Pb2 S3 Sn1 [#139] was studied in DFT-r2SCAN, where its computed energy band gap equals 0.2 eV.
antifluorite dilithium selenide [#225] was studied in PET-OMat-S+D3(BJ) (machine-learned potential), where its direction-averaged lattice contribution to the thermal conductivity at room temperature equals 15.22 W/(m·K) and its κ_l,avg (300 K, no isotope scattering) equals 17.13 W/(m·K).
Within DFT (LDA), NbAs [P63/mmc] is found to have a mean atomic volume of 17 Å³/atom. In experiments on NbAs (I41md), the volume is 17.39 Å³/atom (diffraction).
Within DFT-PBEsol, N2 Sc1 Ti1 [#123] ((1,1) superlattice) is found to have a crystallographic density D_x of 4.960 g/cm³, an average distance from each atom to its closest neighbor of 2.158 angstrom, a lattice parameter along the a axis of 3.061 angstrom, a lattice parameter c of 4.316 angstrom, an average nearest-neighbor distance around Ti (CN = 6) of 2.163 angstrom and an average nearest-neighbor distance around Sc (CN = 6) of 2.163 angstrom.
γ-titanium monoaluminide was studied in DFT (LDA), where its lowest ω_opt(Γ) (< 0 if imaginary) equals 274.0 cm⁻¹.
tetragonal perovskite lead(II) titanate (+1% biaxial strain parallel to (001)) was studied in DFT-PBEsol, where its mean atomic volume equals 13 Å³/atom. As measured, unstrained PbTiO3 (P4mm) has a volume of 12.62 Å³/atom (298 K, diffraction).
Al4 As1 Bi3 [#115] was studied in DFT-PBEsol, where its compression modulus equals 48 GPa.
Al2 In1 N3 [#156] (-1.5% biaxial strain parallel to (0001)) was studied in DFT-PBEsol, where its lattice parameter along the a axis equals 3.179 angstrom, its lattice parameter c equals 8.067 angstrom, its crystallographic density D_x equals 4.958 g/cm³, its average distance from each atom to its closest neighbor equals 1.915 angstrom, its shortest N–X distance (X in the first shell) equals 1.856 angstrom and its largest N–ligand distance in the first coordination shell equals 2.160 angstrom.
Within DFT-PBE, CdZnTe2 [P3m1] is found to have a computed E_g^dir of 0.619 eV.
F8 Hg3 Pb1 [#221] was studied in DFT (LDA), where its compression modulus equals 113 GPa.
Within PET-OMAD-S (machine-learned potential), antifluorite dimagnesium stannide [#225] (at 1 GPa) is found to have a longitudinal sound speed in the polycrystalline material of 4.534 km/s, an aggregate shear-wave velocity V_S of 2.463 km/s and a Debye characteristic temperature from elastic data of 280.0 K. In experiments on Mg2Sn (Fm-3m) at ambient pressure, the Debye temperature is 240 K (300 K).
magnesium monosulfide (MgS) [#186] was studied in DFT-PBEsol, where its m_h* (harmonic average over directions) equals 0.741 m_e.
body-centered tetragonal indium metal (+0.5% biaxial strain parallel to (110)) was studied in DFT-PBEsol, where its density of states within about 0.2 eV of the Fermi energy equals 0.446 states/eV per atom, its average Fermi velocity equals 15.11 10⁵ m/s, its unscreened plasma energy averaged over polarisation directions equals 10.65 eV, its orientationally averaged ρλ figure of merit equals 7.048 10⁻¹⁶ Ω m² and its avg. in-plane stress (+ = tension) equals 0.313 GPa. Experiment gives unstrained In (I4/mmm) a plasma energy of 10.9 eV (unrestricted Drude plus two-Lorentz fit).
Within DFT-PBEsol, alpha-dilithium oxide (+2.4% biaxial strain parallel to (111)) is found to have a lowest ω_opt(Γ) (< 0 if imaginary) of 402.3 cm⁻¹.
Within DFT-PBEsol, C2 W1 Zr1 [#187] is found to have an orientationally averaged ρλ figure of merit of 24.75 10⁻¹⁶ Ω m², a resistivity–mean free path product in the basal plane of 36.31 10⁻¹⁶ Ω m², a ρλ along the c-axis of 15.12 10⁻¹⁶ Ω m², a ν_H of 0.276, a longitudinal sound speed in the polycrystalline material of 6.883 km/s and an aggregate shear-wave velocity V_S of 3.831 km/s.
Within DFT-PBEsol, D022 titanium trialuminide is found to have a lattice parameter along the a axis of 3.817 angstrom, a lattice parameter c of 8.546 angstrom, a crystallographic density D_x of 3.436 g/cm³ and an average distance from each atom to its closest neighbor of 2.699 angstrom. As measured, it has a = 3.85 Å (tI8) and a density of 3.3 g/cm³.